First-principles data

PbTe in No. 225 (at 4 gigapascals) was studied in HSE, where its computed E_g (direct) equals 0.604 eV. In the lab, PbTe (rocksalt, Fm-3m) at ambient pressure shows a smallest direct gap of 0.32 eV (300 K).

SnSi5C6 in No. 156 (+1.5% (10-10) biaxial strain) was studied in r²SCAN, where its computed E_g (direct) equals 2.640 eV.

tetragonal perovskite PbTiO3 was studied in optB88-vdW, where its computed E_g (direct) equals 2.377 eV.

Within PBE0@PBE, GaAl2P2As in No. 44 is found to have a computed E_g (direct) of 2.888 eV.

Within GGA-PBEsol, Al8P4Sb3As in No. 160 (-1.5% (0001) biaxial strain) is found to have a computed E_g (direct) of 0.297 eV.

Within PBE0@PBE, 4H-SiC in P63mc (+0.5% biaxial strain in the (10-10) plane) is found to have a computed E_g (direct) of 5.013 eV. Experiment gives unstrained SiC (3C, F-43m) a smallest direct gap of 6.0 eV (298 K).

Within BLYP, ScGaN2 in P3m1 (+2% biaxial strain in the (11-20) plane, other dimensions held) is found to have a computed E_g (direct) of 1.747 eV.

Within HSE06@PBE, KBiZr2O6 in No. 12 (+1.5% (010) biaxial strain) is found to have a computed E_g (direct) of 4.214 eV.

Within GW (G₀W₀@PBE), AlIn3N4 in P-43m is found to have a computed E_g (direct) of 0.983 eV.

Within GW (G₀W₀@PBE), ScAl3N4 in No. 221 (at 4 gigapascals) is found to have a computed E_g (direct) of 3.554 eV.

Within GGA-PBE, Al4As3Sb in Cm (+1% biaxial strain in the (010) plane) is found to have a computed E_g (direct) of 0.813 eV.

Within rVV10, Pb3Tl2O5F2 in No. 139 is found to have a computed E_g (direct) of 1.385 eV.

AlHf2NbO8 in No. 82 was studied in HSE06@PBE, where its computed E_g (direct) equals 5.274 eV.

Within PBE+D3(BJ), cubic perovskite CsHgF3 in No. 221 (-1% (001) biaxial strain) is found to have a computed E_g (direct) of 3.010 eV.

Within rev-vdW-DF2, GeBi3SbS7 in No. 156 (-3% (0001) biaxial strain, out-of-plane dimension fixed) is found to have a computed E_g (direct) of 0.448 eV.

SnTi2O6 in No. 5 (+1.5% (001) biaxial strain, out-of-plane dimension fixed) was studied in B3LYP+D3(BJ)-ATM, where its computed E_g (direct) equals 5.570 eV.

Within HSE06@PBE, AgInAsCl in No. 24 (-1% (001) biaxial strain) is found to have a computed E_g (direct) of 1.103 eV.

Within GW (G₀W₀@PBEsol), Al4Se3S in No. 156 is found to have a computed E_g (direct) of 3.285 eV.

Within PBE+D3(BJ), Zn3S2Se in P3m1 (-1.2% biaxial strain in the (11-20) plane) is found to have a computed E_g (direct) of 1.516 eV.

Within GGA-PBE, NaBaHfBiO6 in No. 216 is found to have a computed E_g (direct) of 0.959 eV.

Within optB88-vdW, NaLiClBr in R3m (at 1.5 GPa) is found to have a computed E_g (direct) of 4.662 eV.

Within GW (G₀W₀@PBE), GaInAl2O6 in No. 164 is found to have a computed E_g (direct) of 4.705 eV.

Within PBE0@PBE, GaAlO3 in No. 161 (-1.2% (0001) biaxial strain) is found to have a computed E_g (direct) of 6.668 eV. Experimentally, GaAlO3 (alloy, R-3c) has a band gap of 6.45 eV (film, XPS energy-loss onset).

Within HSE06@PBE, WMo3O12 in No. 6 (+4.5% (001) biaxial strain, out-of-plane dimension fixed) is found to have a computed E_g (direct) of 4.381 eV.

alpha-SeBr (-0.8% (010) biaxial strain) was studied in HSE06@PBE, where its computed E_g (direct) equals 2.150 eV.

HfS2 in No. 164 (lattice fixed to that of HfSe2) was studied in PBE+D3(BJ), where its computed E_g (direct) equals 1.944 eV.

Within B3LYP, PbZn4S5 in I-4m2 is found to have a computed E_g (direct) of 2.903 eV.

Within GGA-PBE, zincblende SiGe ([110], [001] shear strain component = +1.12%) is found to have a computed E_g (direct) of 1.625 eV.

Within HSE, LaGa2BO6 in No. 155 is found to have a computed E_g (direct) of 3.063 eV.

Within HSE06@PBE, a 2D form of In4SSe5 is found to have a computed E_g (direct) of 1.107 eV.

Na2TaNbO6 in No. 146 (uniaxial [0001] strain of +0.5%) was studied in HSE06@PBE, where its computed E_g (direct) equals 4.577 eV.

ScPb2TaO6 in No. 38 (+3.6% (010) biaxial strain) was studied in HSE, where its computed E_g (direct) equals 4.093 eV.